Task: estimate the GGA-PBEsol result for CeLaRu₄ (F-43m, No. 216) (P = 8 GPa) (remark: doubtful).
Answer: mean density of states in a window of roughly ±0.2 eV centred on E_F 0.913 states/eV per atom

Task: estimate the revPBE result for Ta₃Nb₂C₅ (I4/mmm, No. 139).
Answer: mean density of states in a window of roughly ±0.2 eV centred on E_F 0.338 states/eV per atom

Q: What does PET-OMAD-S (machine-learned potential) give for PbSi₅ (P2/m, No. 10) (remark: without LO-TO splitting)?
A: The highest Γ-point phonon frequency is 479 1/cm.

Task: estimate the PBEsol+D3(BJ) result for InGaAsSb (Pmm2, No. 25) ((010) biaxial strain, ε = -1.5%).
Answer: volume per atom 26.9 Å³/atom

Q: What does PBE+U give for CuFePO₄ (Pnma, No. 62)?
A: The computed band gap on the k-point mesh, which may exceed the true gap (0 if below 0.1 eV) is 1.83 eV.

Task: estimate the GGA-PBE result for TaMo (Pm-3m) (+0.5% biaxial strain in the (111) plane).
Answer: computed bandgap energy 0.00 eV

Task: estimate the PET-OMat-S (machine-learned potential) result for HfZr₃N₄ (R-3m, No. 166) (-1.5% uniaxial strain parallel to [0001]).
Answer: strain energy per atom 2.222 meV/atom and tension-positive uniaxial stress -3.956 GPa

Q: What does GGA-PBE give for SnSb (P4/mmm) (+1.5% uniaxial strain along [110], other dimensions held) (remark: doubtful)?
A: The mean carrier speed at the Fermi energy is 11.29 10⁵ m/s and the strain energy per atom is 1.609 meV/atom.

Task: estimate the LDA result for NiAs-type NiBi (P6₃/mmc, No. 194) (-2% uniaxial strain parallel to [0001]).
Answer: computed bandgap energy 0.00 eV
Experimentally, unstrained NiBi (B8_1, P63/mmc) has a band gap of 0 eV (a metal, no gap).

Task: estimate the r²SCAN result for WSnS₃Se (P3m1, No. 156) (remark: doubtful: it includes the strain energy of another functional's geometry).
Answer: ΔE_f -0.38 eV per atom

Task: estimate the SevenNet-0 (machine-learned potential) result for Na₂TeO (P31m, No. 157) (remark: doubtful: it relaxed to a cell whose proportions differ from the given one's by over 8%).
Answer: lowest optical phonon frequency at Γ (imaginary shown as negative) -33.57 1/cm

Task: estimate the GGA-PBEsol result for TiGeSi₂N₄O₂ (P1, No. 1) (+2% uniaxial strain parallel to [010]).
Answer: orientationally averaged effective hole mass (harmonic average) 2.847 m_0, strain energy per atom 2.212 meV/atom and tension-positive uniaxial stress 2.848 GPa

Task: estimate the PET-OMAD-S+D3(BJ) (machine-learned potential) result for W₄S₇Te (P3m1, No. 156) (-1.5% uniaxial strain parallel to [11-20]).
Answer: volume per atom 17.1 Å³/atom

Task: estimate the PBE+U result for BaSr₂V₂O₈ (R-3m, No. 166).
Answer: maximum atom-resolved spin moment 0.000 μB

Q: What does GGA-PBEsol give for BAl₂P₂As (Imm2, No. 44)?
A: The computed bandgap energy is 0.80 eV.

Q: What does LDA give for Ti₅NbO₁₀ (Amm2, No. 38)?
A: The mean density of states in a window of roughly ±0.4 eV centred on E_F is 0.557 states/eV per atom.

Task: estimate the GGA-PBE result for Pr2NiCuAl2 (Pm).
Answer: volume per atom 20.5 Å³/atom

Task: estimate the GGA-PBE result for Al₃P₂As (P3m1, No. 156).
Answer: static dielectric constant ε_0 10.8

Q: What does GGA-PBE give for ScZnAuC₂ (P-4m2, No. 115)?
A: The ΔE_f is 0.85 eV per atom.

Q: What does GGA-PBEsol give for ScIn₂YN₄ (P3m1, No. 156)?
A: The lowest optical phonon frequency at Γ (imaginary shown as negative) is 76.57 1/cm.

Q: What does AM05 give for A15 V₃Si (Pm-3n, No. 223)?
A: The volume per atom is 12.5 Å³/atom.
Experimentally, it has a volume of 13.03 Å³/atom (diffraction).

Task: estimate the GGA-PBEsol result for cubic BaSnO3 (Pm-3m) (-1% uniaxial strain along [111]) (remark: doubtful).
Answer: computed bandgap energy 0.84 eV
In experiments on unstrained BaSnO3 (perovskite, Pm-3m), the band gap is 3.1 eV.

Task: estimate the GGA-PBEsol result for RuCo₆Ni (Pm, No. 6).
Answer: min. Co–1NN distance 2.425 Å and longest Co bond length in the first coordination shell 2.536 Å

Q: What does WC give for InAlSb₂ (P-4m2, No. 115)?
A: The lowest optical phonon frequency at Γ (imaginary shown as negative) is 47.79 1/cm.